NaMnTe2 (P-3m1) was studied in r²SCAN (remark: the magnetic order is undecided), where its maximum atomic magnetic moment μ_max equals 4.16 μ_B, its net magnetization equals 0.43 T, its abs((N_↑ − N_↓)/(N_↑ + N_↓)) at EF equals 99 % and its energy of the lowest non-ferromagnetic order relative to the ferromagnetic state equals 3 meV per magnetic atom. Ni6CrO8 (Fm-3m) was studied in r2SCAN+U+rVV10, where its theoretical density equals 6.16 g/cc and its energy relative to the most stable decomposition products equals 49 meV atom⁻¹. ZnAlON (Pmm2) (temperature: 300, grain: 20) was studied in Boltzmann equation in PET-MAD, on a structure that the potential relaxed and DFT didn't, where its average lattice thermal conductivity at room temperature for a grain size of 20 nm (BTE, machine-learning potential) equals 11.74 W/mK. chalcopyrite BeGeN2 was studied in r²SCAN, where its heat of formation equals -0.76 eV per atom. DyBiO3 (R3c) was studied in HSE, where its mean atomic volume equals 16.4 Å³/atom. K2NiF5 (P4/mmm) was studied in r2SCAN+U, where its shear modulus G equals 16 GPa and its Young's modulus (Y) equals 41 GPa. Within r²SCAN, Ca4ZnSi7 (P3m1) is found to have a B0 of 61 GPa. Within r2SCAN, with independent particles, Ca4In2O (I41/amd) is found to have a film k at 193 nm of 1.50, a film refractive index at 193 nm of 1.02 and a film thickness required to reach an optical density of 3 at 193 nm of 75 nm. Y2AsBr2 (P63/mmc) was studied in vdW-DF3-opt2, where its theoretical density equals 4.91 g/cc, its energy relative to the most stable decomposition products equals 105 meV atom⁻¹ and its electronic density of states at the Fermi level N(EF) equals 0.59 per eV per atom. Within r²SCAN, CdInPSe (R3m) is found to have a heat of formation of -0.55 eV per atom. Within r2SCAN+rVV10, SrCa(O2)2 (C2/m) is found to have a theoretical density of 3.86 g/cc, an energy relative to the most stable decomposition products of 40 meV atom⁻¹ and a cohesive energy of 4.75 eV per atom. AgCd2GaSe2S2 (Cm) was studied in r2SCAN+rVV10, where its shear modulus G equals 15 GPa and its Young's modulus (Y) equals 41 GPa. Within r²SCAN, a (100) slab of CuGaGe2P4 (I-42m) is found to have a surface energy σ of 1.04 J/m^2. Within r²SCAN, ScMg6Ti2C (P-3m1) is found to have a theoretical density of 2.51 g/cc, an energy relative to the most stable decomposition products of 29 meV atom⁻¹, a cohesive energy of 3.34 eV per atom and an electronic density of states at the Fermi level N(EF) of 0.51 per eV per atom. Within optB86b-vdW, trifluorosulfonium tetrafluoroborate (Pnma) is found to have a mean atomic volume of 12.9 Å³/atom. When it is measured, the volume is 13.77 Å³/atom (diffraction). Within r²SCAN, Hf2BN (Cmcm) is found to have a mean atomic volume of 12.3 Å³/atom. CdIr2Te4 (Fd-3m) was studied in r²SCAN, where its magnetic moment per atom equals 0.00 μ_B/atom. ScBeSi (P-6m2) was studied in r²SCAN, where its theoretical density equals 3.01 g/cc, its energy relative to the most stable decomposition products equals -23 meV atom⁻¹, its cohesive energy equals 4.79 eV per atom and its electronic density of states at the Fermi level N(EF) equals 0.37 per eV per atom. GaAlF6 (R-3) was studied in DD-r2SCANH with spin-orbit coupling, where its computed E_gap equals 13.12 eV. NaTa2CN2 (P-3m1) was studied in r²SCAN, where its magnetic moment per atom equals 0.00 μ_B/atom. Within Boltzmann equation in PET-MAD, on a structure that the potential relaxed and DFT didn't, LiCdGa3As4 (P-43m) (temperature: 300) is found to have a mean LTC at room temperature (phonon Boltzmann equation, machine-learned force field) of 11.06 W/mK, a MLIP-BTE lattice thermal conductivity κL in the best-conducting direction at room temperature of 11.06 W/mK, a lowest directional lattice thermal conductivity at room temperature from the Boltzmann transport equation with a machine-learning interatomic potential of 11.06 W/mK, a κL,max/κL,min at room temperature (MLIP, BTE) of 1.00, an average isotopically pure lattice thermal conductivity at room temperature (BTE, machine-learning potential) of 11.26 W/mK and an average fractional linewidth Γ/ω at room temperature from the phonon BTE with an ML potential of 0.87 %. Ge3Ir2Te3 (R-3) was studied in r2SCAN+rVV10, where its theoretical density equals 9.03 g/cc and its cohesive energy equals 4.73 eV per atom. LiBe5NOF12 (P1) was studied in r2SCAN+rVV10, where its mean atomic volume equals 11.5 Å³/atom. Li11Nb12O36 (P1) was studied in r²SCAN, where its shear modulus G equals 66 GPa and its Young's modulus (Y) equals 164 GPa.